Calculated properties

Cd2CaTe3 [Cc, no. 9] | r2SCAN+rVV10 (remark: no self-trapped carrier was found) | hole self-trapping energy: 0.00 eV
V2PdC [P63/mmc] | r²SCAN | formation energy: -0.48 eV per atom
RhTcZr2 [Fm-3m, no. 225] | r²SCAN | volume: 17.6 Å³ per atom
Ti12CdSr7O32 [Cm, no. 8] | HSE | net magnetic moment: 0.00 μB per atom
Pt8Ca2P [P-6m2, no. 187] | r²SCAN | density: 13.99 g/cm³ | energy above competing phases: 53 meV/atom | cohesive energy: 5.54 eV/atom | states at Fermi level: 0.64 per eV per atom
TmAu [Cmcm] | r²SCAN | mean energy of a set of vacancies: 1.69 eV
orthorhombic Sr2Ge | r2SCANh | formation energy: -0.65 eV per atom
Al3VZr2 (21-31) [R-3m, no. 166] | GGA-PBEsol | work function: 3.86 eV
InLaBaO4 [Pca21, no. 29] | HSE | theoretical band gap: 4.16 eV
TaSb3O7 [C2221] | HSE | least vertical distance from the electrons' band to the next, near its edge, in HSE06, up to 5 eV: 0.55 eV
PdOsSb6 (10-1) [C2/m, no. 12] | r2SCAN+rVV10 | work function: 4.64 eV
Ga7Au12La2 [P-6, no. 174] | r²SCAN | volume: 19.0 Å³ per atom
double perovskite HoBa2SbO6 | r²SCAN | density: 7.34 g/cm³ | energy above competing phases: -115 meV/atom
Dy4Se7 [Pc, no. 7] | r²SCAN | density: 7.54 g/cm³ | energy above competing phases: 41 meV/atom | states at Fermi level: 0.06 per eV per atom
Al7GaLa8O24 [R-3, no. 148] | HSE | static dielectric constant: 26.7
GdNaSe2 [R-3m, no. 166] | r²SCAN | energy of the cheapest swap of two unlike atoms: 0.87 eV
Sr2FeAlO6 [P4/mmm] | r²SCAN | shear modulus: 105 GPa | Young's modulus: 261 GPa
SnB4O7 [Pmn21, no. 31] | HSE | complexity factor of the electrons in HSE06: 1 | electron mass in HSE06, in the lightest direction: 0.60 mₑ | electron mass in HSE06, in the heaviest direction: 0.72 mₑ | least vertical distance from the electrons' band to the next, near its edge, in HSE06: 0.89 eV | assured complexity factor of the electrons in HSE06: 1 | assured density-of-states mass of the electrons in HSE06: 0.64 mₑ
TiSr3O5 [Pmmn, no. 59] | r²SCAN | density: 4.89 g/cm³ | cohesive energy: 5.89 eV/atom
Mg3MoN4 [Pmn21] | an optimally tuned hybrid (PBE-based) | tuned share of exact exchange at short range: 18.1 % | spread of the Wannier function that it's tuned on: 1.67 Å²
Bi3VO7 [P-1], neutral O vacancy, O-rich | r²SCAN | formation energy: 3.29 eV
Au2BaAs4 [Fddd, no. 70] | r2SCAN+rVV10 | formation energy: -0.50 eV per atom
Ag8Hg3Ge4WTe8S8 [P1, no. 1] | r2SCAN+rVV10 | density: 6.22 g/cm³ | energy above competing phases: 149 meV/atom | cohesive energy: 3.14 eV/atom
Ru3LaB2 [P6/mmm, no. 191] | r²SCAN | net magnetic moment: 0.00 μB per atom
VCu3Se4 [P-43m, no. 215] | r2SCAN+rVV10 | volume: 21.2 Å³ per atom
C4H4I2 [P-1, no. 2] | HSE | theoretical least direct gap: 3.66 eV | theoretical band gap with spin-orbit coupling: 3.44 eV
Sr2YBiO6 [Pn-3] | r2SCANh | formation energy: -2.63 eV per atom
CdCaSiSe4 [Ama2, no. 40] | HSE | theoretical least direct gap: 2.80 eV | theoretical band gap with spin-orbit coupling: 2.76 eV
InSb3Te6 [R-3m, no. 166], temperature: 300, doping: 20 | r²SCAN | theoretical band gap with spin-orbit coupling, negative for an overlap: -0.01 eV
Sb2Se2S [R-3m, no. 166] | HSE | theoretical least direct gap: 0.36 eV [experiment: Sb2Se2S (alloy, Pnma): band gap 1.25 eV (nanostructure, optical absorption)]
MnCa5O6 [C2/m, no. 12], ion: O, by: vacancy, directions: 1 | r2SCAN (on a learned potential's structures, which DFT didn't relax again where its forces were small, with any size correction from that potential's own relaxations) | migration barrier for O by vacancies along the easiest path: 1.06 eV
Mn5O8 (31-1) [C2/m, no. 12], on: cation | r2SCAN+U | adsorption energy of NH3 on a metal or metalloid ion: -1.38 eV